Computed values

We ran GW (G₀W₀@HSE06) on orthorhombic BN (boron nitride) [Fmm2] (+3% shear deformation between [100] and [010]) and found that its theoretical band-gap energy is 5.46 eV. In experiments on unstrained BN (hexagonal, P63/mmc), the band gap is 5.96 eV (indirect).

When orthorhombic TiAuZnGa intermetallic [Pmmm] is calculated with PET-OMat-S (machine-learned potential), the formation enthalpy is -0.36 eV atom⁻¹.

When Sr2Sn4SbAs3 [Cm] is calculated with DFT (PBEsol), the B_0 is 45 GPa.

We ran SevenNet-l3i5 (machine-learned potential) on Cu2ZnSiS4 [Pc] (+2.4% biaxial strain in the (100) plane) and found that its volume per atom is 18.8 Å3/atom. In experiments on unstrained Cu2ZnSiS4 (Pmn21), the volume is 18.26 Å³/atom (296 K, diffraction).

When trigonal thallium gallium aluminum phosphide TlGa3Al2P6 [P3m1] is calculated with MACE-MPA-0 (machine-learned potential), the polycrystalline shear modulus in the Voigt-Reuss-Hill approximation is 35.78 GPa, the VRH-averaged elastic modulus E is 93.38 GPa, the elastic modulus C11 is 127.4 GPa, the elastic modulus C12 is 57.65 GPa, the elastic modulus C13 is 46.50 GPa and the elastic modulus C33 is 164.0 GPa.

When orthorhombic Cu2 Pb1 S2 Se1 [Imm2] is calculated with PET-MAD-S 1.6 (machine-learned potential), the polycrystalline shear modulus in the Voigt-Reuss-Hill approximation is 15.09 GPa, the VRH-averaged elastic modulus E is 41.93 GPa, the ν (Hill average) is 0.389, the aggregate compressional wave velocity V_P is 3.728 km s⁻¹, the isotropic aggregate V_S is 1.588 km s⁻¹ and the Debye temperature derived from elastic moduli is 190.5 K.

When tetragonal tin silicide Sn3Si7 [I-4m2] (+3% axial strain along [110] at fixed cross-section) is calculated with r2SCAN meta-GGA (remark: doubtful: the average over energy may be far from the value at the Fermi level itself, and can even change the other way), the electronic density of states near the Fermi level (within about 0.2 eV) is 0.118 states/eV per atom.

We ran r²SCAN+SOC on hcp Cd [P63/mmc] (at 1.5 GPa) and found that its volume per atom is 21.3 Å3/atom. In the lab, Cd (P63/mmc) at ambient pressure shows a volume of 21.59 Å³/atom (diffraction).

When chalcopyrite-type zinc silicon phosphide (under an applied pressure of 2.5 GPa) is calculated with HSE06 hybrid DFT, the theoretical direct gap E_g,dir is 1.965 eV. In the lab, ZnSiP2 (I-42d) at ambient pressure shows a smallest direct gap of 3.03 eV (80 K, thermoreflection).

When orthorhombic scandium gallium nitride Sc3GaN4 [Cmmm] (-1.5% equibiaxial strain in (010), other strain components zero) is calculated with HSE06 hybrid DFT, the theoretical band-gap energy is 1.54 eV.

We ran DFT (PBEsol) on tetragonal SrMg2AuGa intermetallic [I4mm] and found that its resistivity ρ at 300 K is 15.7 μΩ·cm.

We ran MGGAC on rhombohedral potassium indium sulfide KInS2 [R3m] (remark: doubtful) and found that its hole effective mass (harmonic mean over directions) is 0.881 m_0.